formula & symmetry & case & functional & remark & result & experiment \\
\hline
La3Pt2CuIn3 & P-62m & under +1.5% shear between [0001] and [1-100] & HSE06 & - & density of states within about 0.2 eV of the Fermi level 0.470 states/eV per atom; energy relative to the unstrained cell 0.812 meV/atom; shear stress 0.735 GPa & - \\
BaYNaTe3 & Cmcm & fixed BaYAgTe3 cell & HSE06 & - & computed band gap 1.45 eV & - \\
Ca2Sc3Se6 & C2/m & fixed Ca2Sc3S6 cell & HSE06 & - & density of states within about 0.4 eV of the Fermi level 0.217 states/eV per atom & - \\
CSe2 & P63/mmc & - & vdW-DF2 & - & density of states within about 0.2 eV of the Fermi level 0.821 states/eV per atom; energy relative to the R-3c structure 1121 meV/atom & - \\
CaGa4O7 & C2/c & +1.6% uniaxial strain along [100] & HSE06 & - & computed smallest direct gap 4.450 eV & - \\
ordered Cd0.25Zn0.75S0.5Te0.5 & R3m & - & r2SCAN & doubtful: the gap is so narrow that the bands may be inverted & electron effective mass 0.12 m_e & - \\
cubic pyrochlore calcium pyrotantalate & - & uniaxial strain ε = +1% along [110] & PBEsol & - & electron effective mass 0.69 m_e & - \\
Co3Ag2Cu2 & I4mm & - & EAM (force field) & - & volume 13.3 Å³/atom & - \\
ScPS2Se2 & P1 & - & GW (G0W0 from r2SCAN) & - & computed band gap 2.20 eV & - \\
carbon dioxide & R-3m & - & HSE06+D3 & doubtful: two programs disagree under rVV10 & volume 15.4 Å³/atom & CO2 (Pa-3): volume = 14.82 Å³/atom (150 K, diffraction) \\
CB4Cl6O & R3m & under 1.5 GPa pressure & HSE06+D3 & without LO-TO splitting & highest zone-center phonon 2264 cm-1 & - \\
Na2CdGeS4 & I-42m & - & PBEsol & - & volume 24.7 Å³/atom & - \\
PbTi3O7 & P21/m & uniaxial strain ε = -3% along [100] & HSEsol & - & computed band gap 3.22 eV & - \\
ZrCoAs & P4/nmm & - & PBEsol+DMFT & - & largest lasting moment of a d shell in the paramagnet 0.255 μB; largest instantaneous moment of a d shell 1.466 μB; mass enhancement of the quasiparticles 1.318 & - \\
MnNbCo4 & F-43m & - & revTPSS & - & magnetic moment 1.38 μB/atom & - \\
Ga2CS & P-4m2 & - & PET-OMat-S (machine-learned potential) & - & bulk modulus 98 GPa & - \\
BaAl2Hf2O8 & P-3 & - & PBEsol & - & elastic Debye temperature 284.5 K & - \\
La3AsS3 & P21/m & - & PBEsol & - & density 4.987 g/cm³; mean distance to the nearest neighbour 2.821 Å; lattice constant a 8.047 Å; lattice constant b 4.301 Å; lattice constant c 11.51 Å; β of the conventional cell 100.8 ° & - \\
Ta2V2Cr7FeMo4 & I-42m & - & SevenNet-l3i5 (machine-learned potential) & - & shear modulus (Hill average) 50.78 GPa; Young's modulus (Hill average) 142.8 GPa; elastic constant C11 302.7 GPa; elastic constant C12 224.7 GPa; elastic constant C13 227.7 GPa; elastic constant C33 327.9 GPa & - \\
In2Al2NAs3 & Pmm2 & uniaxial strain ε = -2% along [001] & GFN1-xTB (tight binding) & doubtful: it relaxed to a cell whose proportions differ from the given one's by over 8% & volume 20.0 Å³/atom & - \\
ordered Ga0.2Al0.8P0.8As0.2 & R3m & - & PET-OMat-S (machine-learned potential) & - & formation energy -0.55 eV/atom & - \\
WRhCoCu & F-43m & fixed NbRhCoCu cell & LDA & - & density of states within about 0.2 eV of the Fermi level 0.986 states/eV per atom; mean Fermi velocity 2.107 10⁵ m/s; largest spin moment on one atom 0.000 μB & - \\
Nb4TiC3 & P63/mmc & under 4 GPa pressure & GAM & - & volume 12.8 Å³/atom & - \\
Hf4Ni3Zn & P4/mmm & - & r2SCAN & - & density of states within about 0.2 eV of the Fermi level 0.676 states/eV per atom; shear modulus (Hill average) 47.57 GPa; Young's modulus (Hill average) 129.1 GPa; elastic constant C11 216.0 GPa; elastic constant C12 118.2 GPa; elastic constant C13 121.5 GPa & - \\